Calculated properties

With revTPSS, we obtain for CuAu-ordered GaAlN<sub>2</sub> in P-4m2, no. 115 (-3% axial strain in the [001] direction) an average volume per atom of 10.9 Å3/atom.

Calculations on Cu with GGA-PBE yield a DOS within ~0.2 eV of E<sub>F</sub> of 0.305 states/eV per atom, a Fermi velocity averaged over the Fermi surface of 10.89 10⁵ m/s, a polycrystalline shear modulus in the Voigt-Reuss-Hill approximation of 50.13 GPa, an E<sub>Hill</sub> of 134.1 GPa, an elastic tensor component C<sub>11</sub> of 172.5 GPa and an elastic tensor component C<sub>12</sub> of 120.8 GPa. Experimentally, it has a shear modulus of 45.5 GPa (polycrystal, 293 K), a Young's modulus of 120 GPa (fcc), a C11 of 170 GPa (single crystal, 300 K, ultrasonic pulse-echo) and a C12 of 122.1 GPa (single crystal, 298 K).

Calculations on Al1 N5 Sc4 in I4/m, no. 87 (+1.5% axial strain in the [001] direction) with GGA-PBEsol yield an average volume per atom of 10.8 Å3/atom.

Calculations on In2 O5 Zn2 in P6<sub>3</sub>/mmc, no. 194 ((0001) plane strained biaxially by +3%) with GGA-PBEsol (remark: doubtful) yield an E(ε) − E(0) of 19.00 meV per atom.

Calculations on μ-Mo<sub>6</sub>Co<sub>7</sub> with GGA-PBEsol yield a lattice parameter along the a axis of 4.688 Å, a lattice constant c of 25.13 Å, a density of 10.30 g/cm^3, a mean nearest-neighbor separation of 2.446 Å, a shortest center-to-vertex distance in the Mo coordination polyhedron of 2.487 Å and a maximum first-shell Mo–neighbour separation r<sub>max</sub> of 2.989 Å. In the lab, it shows a = 4.77 Å (μ hR13).

With LDA, we obtain for O6 Ru1 Sr2 Zr1 in P4/mbm, no. 127 (+2% [110] uniaxial strain, lateral dimensions fixed) a mean nearest-neighbor separation of 2.110 Å, a shortest center-to-vertex distance in the Zr coordination polyhedron of 2.040 Å and a maximum first-shell Zr–neighbour separation r<sub>max</sub> of 2.068 Å.

With GGA-PBE, we obtain for Mg3 Se1 Te2 in P3m1, no. 156 a formation enthalpy of -0.98 eV/atom.

With GGA-PBEsol, we obtain for Ni1 Pd1 Se2 Te2 in P2/m, no. 10 a lattice parameter along the a axis of 4.973 Å, a lattice constant b of 3.726 Å, a lattice constant c of 6.630 Å, a density of 7.817 g/cm^3, a mean nearest-neighbor separation of 2.486 Å and a lattice angle β of the conventional cell of 91.30 degrees.

With GGA-PBEsol, we obtain for MgZnO2 in Pmn21 an average volume per atom of 11.8 Å3/atom.

With HSE06@PBE, we obtain for Al1 Sb1 ((111) plane strained biaxially by +2.4%) a calculated smallest valence-to-conduction band gap at the same k-point of 1.674 eV. Experimentally, unstrained Al1 Sb1 (zincblende, F-43m) has a smallest direct gap of 2.22 eV.

With HSE06@PBE, we obtain for As1 Cl1 Ga2 in Pmn2<sub>1</sub>, no. 31 ((001) plane strained biaxially by -2%) a calculated smallest valence-to-conduction band gap at the same k-point of 1.952 eV.

Calculations on 2H-CuGaO<sub>2</sub> ((0001) plane strained biaxially by -1.5%) with HSEsol yield a calculated smallest valence-to-conduction band gap at the same k-point of 3.541 eV. When unstrained CuGaO2 (Pna21) is measured, the band gap is 1.47 eV (powder, diffuse reflectance absorption edge).

With GGA-PBEsol, we obtain for CdMnSSe in R3m a formation enthalpy of -0.42 eV/atom.

With MACE-MPA-0 (machine-learned potential), we obtain for chalcopyrite AgGaSe<sub>2</sub> an elastic tensor component C<sub>44</sub> of 20.55 GPa, a ν<sub>VRH</sub> of 0.347, a longitudinal wave velocity of the polycrystalline aggregate of 3.532 km s⁻¹, an isotropic aggregate V<sub>S</sub> of 1.710 km s⁻¹ and a θ<sub>D</sub>^el of 193.5 K. Measurements on it find a C44 of 21.2 GPa (inelastic neutron scattering) and a Debye temperature of 156 K (chalcopyrite).

With GGA-PBE, we obtain for Ag3 Fe3 Sb2 in P4mm, no. 99 a DOS within ~0.2 eV of E<sub>F</sub> of 0.494 states/eV per atom, a spin polarization near the Fermi level of -13.49 % and a maximum local spin moment of 2.516 μ_B.

Calculations on Cl1 Ga1 S2 Zn1 in P2/m, no. 10 with GGA-PBE yield a shortest center-to-vertex distance in the Cl coordination polyhedron of 2.714 Å and a maximum first-shell Cl–neighbour separation r<sub>max</sub> of 2.714 Å.

Calculations on B20 NiSi in P213 (+3% uniaxial strain along [110], other dimensions held) with GGA-PBE yield a DOS within ~0.2 eV of E<sub>F</sub> of 0.363 states/eV per atom, an E(ε) − E(0) of 7.655 meV per atom and a uniaxial stress (tension positive) of 6.698 GPa.

Calculations on In1 Li1 O2 in P4/nmm, no. 129 (+1.5% (001) biaxial strain, out-of-plane dimension fixed) with PBE+D3(BJ) yield a mean nearest-neighbor separation of 1.996 Å, a shortest center-to-vertex distance in the In coordination polyhedron of 1.981 Å and a maximum first-shell In–neighbour separation r<sub>max</sub> of 2.418 Å.

With GGA-PBE, we obtain for an isolated sheet of O1 Sb2 Se2 a WF of 4.59 eV.

Calculations on Ca3 S1 Sr1 in Pm-3m, no. 221 with AM05 yield a formation enthalpy of -0.70 eV/atom.

Calculations on Ca3Fe2O6 in I4/mmm (on the lattice of Sr3Fe2O6) with LDA (remark: doubtful) yield a net magnetic moment μ of 0.64 Bohr magnetons per atom.

With rVV10, we obtain for W2Se3Te in C2/m a formation enthalpy of -0.32 eV/atom.

With GGA-PBE, we obtain for Al1 In1 N3 Sc1 in Cm, no. 8 a m<sub>e</sub>* of 0.27 m_e.

Calculations on cubic CaF<sub>2</sub> with GGA-PBE yield a static relative permittivity of 8.7. When CaF2 (Fm-3m) is measured, the static permittivity is 6.76 (at 100 kHz).